* D022-TiGa₃, (001) in-plane biaxial strain of +1%: DFT-PBEsol resistivity times mean free path, ρλ (in the basal plane) 14.08 10⁻¹⁶ Ω m², resistivity times mean free path, ρλ (along c) 15.15 10⁻¹⁶ Ω m², energy relative to the unstrained cell 2.609 meV/atom, mean in-plane stress, positive in tension 2.565 GPa
* LaZn in #221, (110) in-plane biaxial strain of -1%: PET-OMat-S (machine-learned potential) lowest optical phonon at the zone centre (negative if imaginary) 110.7 cm⁻¹
* TiTaN in #156: PET-OMat-S (machine-learned potential) (remark: without LO-TO splitting) top optical phonon 546 cm⁻¹
* diamond-cubic germanium in #227, (001) in-plane biaxial strain of +1.5%: GFN1-xTB (tight binding) calculated band gap 0.00 eV
* rock salt strontium monoxide, (111) in-plane biaxial strain of -1%: DFT-PBEsol lattice constant a 5.112 Å, density 5.153 g/cm³, mean distance to the nearest neighbour 2.556 Å, shortest distance from O to its first shell of neighbours 2.556 Å, longest distance from O to its first shell of neighbours 2.556 Å, strain normal to the (111) plane 0.693 % [lab value: unstrained SrO (cubic, Fm-3m): a = 5.16 Å; unstrained SrO (rock salt, Fm-3m): density = 4.99 g/cm³ (300 K, X-ray density)]
* Ag₃Al in #225: DFT-PBE density of states within about 0.2 eV of the Fermi level 0.276 states/eV per atom, mean Fermi velocity 13.03 10⁵ m/s
* H₂CdO₂ in #164, (0001) in-plane biaxial strain of +2%: PBE+D3(BJ) bulk modulus 44 GPa [lab value: unstrained H2CdO2 (P-3m1): bulk modulus = 37.6 GPa (powder, 300 K, X-ray diffraction in a diamond anvil cell)]
* FeSi-type PtAl, at 6 GPa: DFT-PBEsol lattice constant a 4.823 Å, density 13.14 g/cm³, mean distance to the nearest neighbour 2.574 Å, shortest distance from Al to its first shell of neighbours 2.574 Å, longest distance from Al to its first shell of neighbours 2.587 Å, change in volume -2.743 % [lab value: PtAl (B20, P213) at ambient pressure: a = 4.855 Å; PtAl (P213) at ambient pressure: density = 12.8 g/cm³ (X-ray)]
* Cu₃Sn in #221: DFT (r2SCAN) (remark: doubtful: it includes the strain energy of another functional's geometry) energy of formation 0.07 eV per atom [lab value: Cu3Sn (phase not stated): formation enthalpy = -0.0867 eV/atom]
* CoCuAl2 in Fm-3m: DFT-PBEsol lowest optical phonon at the zone centre (negative if imaginary) 158.6 cm⁻¹, electron-phonon coupling constant λ 0.344, electrons' mean free path at 300 K 10.57 nm
* PdGa in #198: PET-OMAD-S (machine-learned potential) bulk modulus 143 GPa
* NbMo₂CN₂ in #187: DFT-PBEsol resistivity times mean free path, ρλ (in the basal plane) 13.00 10⁻¹⁶ Ω m², resistivity times mean free path, ρλ (along c) 16.74 10⁻¹⁶ Ω m², Poisson's ratio (Hill average) 0.227, longitudinal speed of sound in a polycrystal 8.866 km/s, transverse speed of sound in a polycrystal 5.271 km/s, elastic Debye temperature 800.9 K
* ZrTaC₂ in #123: SCAN (remark: doubtful: it includes the strain energy of another functional's geometry) energy of formation -0.85 eV per atom
* NbW2 in I4/mmm: DFT-PBEsol density of states within about 0.2 eV of the Fermi level 0.397 states/eV per atom, mean Fermi velocity 8.284 10⁵ m/s, shear modulus (Hill average) 123.0 GPa, Young's modulus (Hill average) 321.1 GPa, elastic constant C11 472.6 GPa, elastic constant C12 179.6 GPa
* GaIn₂As₂Sb in #119: PET-OMat-S (machine-learned potential) lowest optical phonon at the zone centre (negative if imaginary) 41.31 cm⁻¹
* w-boron nitride: DFT-PBEsol volume 5.9 Å³ per atom [lab value: BN (F-43m): volume = 5.91 Å³/atom (diffraction)]